Calculated properties

* tetragonal Ca2SeH2 (space group #139): BEEF-vdW cell volume per atom 17.5 Å³ per atom
* monoclinic Sb2S2Te (space group #8): rVV10 calculated band gap 0.58 eV
* monoclinic TiVSi2C4 (space group #6): DFT-HSE06 cell volume per atom 11.2 Å³ per atom
* Ag2CdSiO4 (space group I-42m): r²SCAN+rVV10 calculated band gap 0.42 eV
* hexagonal PdZn5 (space group #189): BEEF-vdW cell volume per atom 15.0 Å³ per atom
* rhombohedral CsRb2InCl6 (space group #146): DFT-PBEsol calculated band gap 3.80 eV
* MgAgAs-type TiPtGe, +2% uniaxial deformation along [001]: DFT-r2SCAN lowest Γ-point phonon frequency excluding acoustic modes (imaginary reported as negative) 191.7 cm^-1
* Al5As2Bi3 (space group R3m): DFT-HSE06 cell volume per atom 28.2 Å³ per atom
* tetragonal Au2HgGeTe4 (space group #121): SevenNet-0 (machine-learned potential) lowest Γ-point phonon frequency excluding acoustic modes (imaginary reported as negative) 24.51 cm^-1
* monoclinic Pb2SnZnTe4 (space group #6): DFT-r2SCAN me* 0.35 m0
* LaAg2GeSi (space group I4mm), +2.4% biaxial strain in the (001) plane: SevenNet-0 (machine-learned potential) (remark: without LO-TO splitting) top zone-centre optical mode 322 cm^-1
* tetragonal Ga4SnSb2Se (space group #121): r²SCAN0 calculated band gap 1.35 eV
* tetragonal YZn2Al2 (space group #139): DFT (LDA) formation enthalpy -0.47 eV atom⁻¹
* CuPt-ordered Ga0.5Al0.5As (space group #160): mBEEF structural energy difference relative to the P-4m2 form 0.46 meV per atom
* orthorhombic ZnThN2 (space group #59): PET-OMat-S+D3(BJ) (machine-learned potential) formation enthalpy -0.97 eV atom⁻¹
* NaCl-type lanthanum monoxide, (001) in-plane biaxial strain of +3%: HISS+SOC electronic DOS in a window of about ±0.2 eV centered on the Fermi energy 0.416 states/eV per atom, ⟨vF⟩ 8.808 10⁵ m/s
* orthorhombic Si6C3Sn2Ge (space group #42): PET-MAD-S 1.6 (machine-learned potential) formation enthalpy 0.40 eV atom⁻¹
* rhombohedral NaAgF6 (space group #148), +1% uniaxial deformation along [1-100]: evGW@r²SCAN calculated direct band gap 6.808 eV
* monoclinic Mg2Pb2Se3Te (space group #8): PET-OMAD-S (machine-learned potential) (remark: without LO-TO splitting) top zone-centre optical mode 228 cm^-1
* orthorhombic RbNaAuAs (space group #40): PET-OMAD-S (machine-learned potential) lowest Γ-point phonon frequency excluding acoustic modes (imaginary reported as negative) 49.46 cm^-1
* orthorhombic SbF3 (Swarts reagent) (space group #40), at 1.5 gigapascals: GW (G0W0@PBEsol) calculated direct band gap 7.255 eV
* cubic La6Al2NO (space group #225): DFT-PBEsol bulk modulus K 73 GPa
* tetragonal Sc3RuLiAg (space group #139): PET-OMat-S (machine-learned potential) shear sound speed (polycrystalline) 2.446 km s⁻¹, Debye temperature (elastic) 304.6 K
* monoclinic ordered Cd0.25Hg0.75O (space group #6), (010) in-plane biaxial strain of +1%: r²SCAN+D3(BJ) (remark: without LO-TO splitting) top zone-centre optical mode 577 cm^-1
* tetragonal ordered MgSe0.5Te0.5 (space group #122), (001) in-plane biaxial strain of -1.2%: DFT-r2SCAN lattice strain perpendicular to the (001) planes 1.583 %
* L12 TaCo3, (111) in-plane biaxial strain of +1.6%: DFT-r2SCAN length of lattice vector a 3.629 angstrom, ρ_calc 12.44 g/cm^3, mean NN distance 2.545 angstrom, distance from tantalum to the closest atom in its first coordination shell 2.545 angstrom, distance from Ta to its farthest first-shell neighbor 2.587 angstrom, lattice strain perpendicular to the (111) planes -0.851 %; vs measured: unstrained TaCo3 (α, Cu3Au type, Pm-3m): density = 12.25 g/cm³ (X-ray density, metastable phase, X-ray diffraction); unstrained TaCo3 (Pm-3m): a = 3.67 Å (diffraction)
* tetragonal CaPdAl (space group #129): AM05 electronic DOS in a window of about ±0.2 eV centered on the Fermi energy 0.570 states/eV per atom
* tetragonal MgIrNi2C (space group #123): DFT-HSE06 electronic DOS in a window of about ±0.2 eV centered on the Fermi energy 0.316 states/eV per atom
* trigonal Ge3Ga3Sb3SeS2 (space group #157), -1% uniaxial deformation along [11-20]: rVV10 cell volume per atom 27.1 Å³ per atom
* orthorhombic Ga5AlN6 (space group #65), (001) in-plane biaxial strain of -2%: DFT-PBEsol (remark: without LO-TO splitting) top zone-centre optical mode 665 cm^-1
* trigonal Ta2NbRh9 (space group #164): PET-OMat-S (machine-learned potential) formation enthalpy -0.57 eV atom⁻¹
* orthorhombic Ta2Mo2CN3 (space group #25): MACE-MPA-0 (machine-learned potential) (remark: without LO-TO splitting) top zone-centre optical mode 553 cm^-1